Simulation summary

Ni<sub>3</sub>S<sub>2</sub> (trinickel disulphide), film with its surfaces parallel to the (10-11) planes, ~8 Å thick, outermost Ni replaced by Cr by LDA => vacuum work function 4.19 eV
ordered NbW<sub>0.5</sub>Mo<sub>0.5</sub> (Pmm2), lead substituting for niobium (site 2 of 4), x_Pb = 25% by PBE => lattice constant a 3.310 Å, b lattice parameter 4.600 Å, lattice constant c 9.234 Å, mean dopant–neighbour distance over the 14 closest atoms 3.064 Å, volume change per atom 4.066 %
δ-gallium monoselenide (P6<sub>3</sub>mc), nanosheet, 2 monolayers by revPBE+D3(BJ) => orientationally averaged effective hole mass (harmonic average) 2.853 m0
CoNiGeSi (P2<sub>1</sub>) by PET-OMat-S (machine-learned potential) => volume per atom 12.0 Å3/atom
W<sub>3</sub>MoS<sub>6</sub>Se<sub>2</sub> (Cm) by HSE06 => theoretical E<sub>g</sub> (direct) 2.073 eV
MnCoP (Pnma), (010) slab, 3.4 Å thick by PBE => average DOS within approximately ±0.2 eV of the Fermi level 0.908 states/eV per atom, spin polarization near the Fermi level -16.41 %, maximum site-projected spin moment 3.052 μ_B
ordered Sc<sub>0.75</sub>Al<sub>0.25</sub>N (Cmmm), neutral vacant aluminum site, 32-site supercell, all Δμ = 0 relative to the elemental phases by LDA => formation enthalpy 7.98 eV
Sn2GeSi (R3m) by MACE-MPA-0 (machine-learned potential) => Voigt–Reuss–Hill shear modulus 15.72 GPa, modulus of elasticity (Hill average) 42.56 GPa, single-crystal elastic constant C11 60.87 GPa, single-crystal elastic constant C12 33.67 GPa, single-crystal elastic constant C13 40.37 GPa, single-crystal elastic constant C33 105.1 GPa
1T-PtSSe, nanosheet, 4 monolayers by LDA (remark: doubtful) => vacuum work function 5.83 eV
Ga2SbBi (R3m), (11-20) surface, 11.2 Å film by r2SCAN => γ<sub>surf</sub> 0.47 J m⁻²
(100) tetragonal Pb3SSeTe surface (I4mm, no. 107), 6.5 Å film by SevenNet-l3i5 (machine-learned potential) => γ<sub>surf</sub> 0.35 J m⁻²
zinc-blende GaP (F-43m), (110) surface, 7.7 Å film by r2SCAN => ionization potential 5.61 eV; vs lab value: ionisation energy 6.01 eV ((110) face)
CSi<sub>3</sub> (R3m), (11-20) slab, 9.9 Å thick by PBEsol => average DOS within approximately ±0.2 eV of the Fermi level 0.308 states/eV per atom
Sb<sub>2</sub>AsS<sub>2</sub> (C2/m), (110) slab, 3.7 Å thick by PBEsol => average DOS within approximately ±0.2 eV of the Fermi level 0.155 states/eV per atom
ordered W<sub>0.5</sub>Mo<sub>0.5</sub> (Cmmm), (010) slab, 8.9 Å thick by PBEsol => vacuum work function 4.79 eV
Nb (columbium) (I4/mmm), +1.5% biaxial strain in the (001) plane by PBEsol => lattice constant a 3.319 Å, lattice constant c 3.219 Å